Computed values

- cubic GaBi (Pm-3m): PET-MAD-S 1.6 (machine-learned potential) energy of formation 0.27 eV/atom
- wurtzite BeO (P63mc), +1.6% biaxial strain in the (10-10) plane: MACE-MPA-0 (machine-learned potential) volume 7.2 Å³/atom; vs observed: unstrained BeO (P63mc): volume 6.90 Å³/atom (diffraction)
- hexagonal ordered W0.5Mo0.5S2 (P-6m2), biaxially strained by +3% in the (0001) plane, cell otherwise fixed: PBE+D3(BJ) (remark: doubtful) mean electronic relative permittivity 12.47
- orthorhombic ordered NiGe0.5Si0.5 (Pmc2_1), (001) in-plane biaxial strain of +2.4%: LAK density of states within about 0.2 eV of the Fermi level 0.284 states/eV per atom
- hexagonal ScVSe2Te2 (P-6m2): LAK net moment 0.23 μB/atom
- Se (P3121), at 4.5 GPa: DFT-PBE calculated smallest direct gap 0.281 eV; vs observed: Se (β, P21/c) at ambient pressure: band gap 1.74 eV
- TaNb7C8 (Fmm2): revTPSS density of states within about 0.4 eV of the Fermi level 0.757 states/eV per atom
- Ba2TiSnO6 (Fm-3m), at 8 GPa: DFT-PBEsol volume 12.7 Å³/atom
- ZrPtS2Se2, 2D form: HSE06@PBE calculated band gap 1.35 eV
- CaTiMoO6 (P312), -2% uniaxial strain along [0001]: PET-MAD-S 1.6 (machine-learned potential) energy relative to the unstrained cell 1.400 meV/atom, uniaxial stress, positive in tension -1.815 GPa
- orthorhombic ordered Ge0.375Si0.625 (Pmm2), (001) in-plane biaxial strain of +1%: Tersoff (force field) volume 21.2 Å³/atom
- rhombohedral TiAlO3 (R3c): DFT-r2SCAN density 4.293 g/cm³, mean distance to the nearest neighbour 1.897 Å, lattice constant a 4.972 Å, mean distance from the Ti site to its 6 nearest neighbours 2.054 Å
- rhombohedral ordered Sn0.25Si0.75 (R3m): DFT-PBEsol lattice constant a 4.034 Å, lattice constant c 19.86 Å, density 3.612 g/cm³, mean distance to the nearest neighbour 2.411 Å, shortest distance from Si to its first shell of neighbours 2.341 Å, longest distance from Si to its first shell of neighbours 2.596 Å
- monoclinic ordered Sn0.5Ge0.5O2 (P2_1/c), (001) in-plane biaxial strain of -0.5%: rigid-ion Morse (force field) energy relative to the unstrained cell 0.790 meV/atom, mean in-plane stress, positive in tension -2.403 GPa
- HfZr3C4 (Pm-3m), -1.2% biaxial strain in the (110) plane: PET-OMat-S (machine-learned potential) energy relative to the unstrained cell 5.664 meV/atom, mean in-plane stress, positive in tension -5.985 GPa
- orthorhombic NiRh2Al5 (Pmm2): PET-OMat-S (machine-learned potential) lowest optical phonon at the zone centre (negative if imaginary) 70.94 cm⁻¹
- dhcp Pd, (0001) in-plane biaxial strain of +3%: DFT-PBE (remark: doubtful) mean Fermi velocity 2.063 10⁵ m/s
- ordered In0.5Ga0.5Se, 2D form: DFT-PBE (remark: doubtful) electron affinity 4.60 eV
- cubic ErZnPb (F-43m): DFT-PBEsol (remark: not the ground state) volume 24.5 Å³/atom
- cubic PbHfO3 (Pm-3m), same cell size and shape as PbTiO3: DFT-r2SCAN mean distance to the nearest neighbour 2.133 Å, mean distance from the Hf site to its 6 nearest neighbours 1.970 Å
- cubic ZnFeCr4S8 (F-43m): DFT-PBE (remark: not the ground state) largest spin moment on one atom 2.973 μB
- cubic perovskite CaHfO3 (Pm-3m), at 12 GPa: DFT-PBE mean electron mass 0.50 m_e
- tetragonal Ti5Te4 (I4/m): DFT-r2SCAN energy of formation -0.77 eV/atom
- trigonal Te: PBE+D3(BJ) elastic constant C44 51.61 GPa, Poisson's ratio (Hill average) 0.228, longitudinal speed of sound in a polycrystal 3.316 km/s, transverse speed of sound in a polycrystal 1.969 km/s, elastic Debye temperature 204.9 K; vs observed: C44 31.4 GPa (trigonal, single crystal), Poisson's ratio 0.33 (hexagonal), longitudinal speed of sound 2610 m/s, transverse speed of sound 1.41 km/s (polycrystal, 98% dense, ultrasonic pulse-echo), Debye temperature 152 K (calorimetric, handbook value)